Calculated properties

With r2SCAN meta-GGA, we obtain for TlFeO2 (I-42d) a volume of 16 Å³/atom.
Calculations on CsAuCl2 (Cccm) with r²SCAN+rVV10 yield a volume of 32 Å³/atom.
Calculations on Li2BeSiO4 (C2221) with GGA-PBE yield a volume of 9 Å³/atom. In experiments on Li2BeSiO4 (Pc), the volume is 8.88 Å³/atom (diffraction).
Calculations on Pb2ScTaO6 (R3) with GGA-PBE yield a volume of 14 Å³/atom.